Calculated properties

[optB88-vdW] D022 vanadium trialuminide: ΔH_f = -0.29 eV/atom [observed: formation enthalpy -111 kJ/mol, or -0.288 eV per atom (at 298 K, by calorimetry)]
[vdW-DF-cx] nickel orthosilicate spinel: ΔH_f = -1.59 eV/atom [observed: formation enthalpy -2.058 eV/atom (powder, 298.15 K)]
[PBE0] CoSb2O6 (P42/mnm): ΔH_f = -1.49 eV/atom
[HSE06] cobalt(II) fluoride (P4₂/mnm): ΔH_f = -2.52 eV/atom [observed: formation enthalpy -692 kJ/mol, or -2.391 eV/atom (single crystal, 298 K)]
[PBE+D3] CdSr₂Ge₂OS₆ (P-42₁m): ΔH_f = -1.28 eV/atom
[LAK] fluorite-type cobalt disilicide: ΔH_f = -0.13 eV/atom [observed: formation enthalpy -24.6 kcal/mol (298 K)]
[HSE06] chalcopyrite cadmium tin arsenide (I-42d): ΔH_f = -0.19 eV/atom [observed: formation enthalpy -60.7 kJ/mol]
[BLYP] ferric selenite (P6₃/m): ΔH_f = -0.93 eV/atom [observed: Fe2(SeO3)3 (phase not stated): formation enthalpy -1706.2 kJ/mol (298 K)]
[RPBE] spinel cadmium chromite (Fd-3m): ΔH_f = -1.61 eV/atom
[r2SCAN+rVV10] karrooite (magnesium dititanate): ΔH_f = -3.32 eV/atom [observed: formation enthalpy -2509 kJ/mol, or -3.251 eV/atom (298 K, NIST-JANAF thermochemical tables)]
[RPA] AlB2-type erbium disilicide, on the r2SCAN structure: ΔH_f = -0.45 eV/atom
[LAK] zircon-type lutetium orthovanadate: ΔH_f = -3.28 eV/atom
[LAK] thulium nickel borocarbide (I4/mmm): ΔH_f = -0.45 eV/atom
[HSE06] Ag₂KSbS₄ (I-42m): ΔH_f = -0.47 eV/atom
[HSE06+D3] CoSn-type PbRh: ΔH_f = -0.28 eV/atom [observed: formation enthalpy -33 kJ/mol (high-temperature direct synthesis calorimetry)]
[optB88-vdW] rutile nickel fluoride: ΔH_f = -1.89 eV/atom [observed: formation enthalpy -651.4 kJ/mol (298 K)]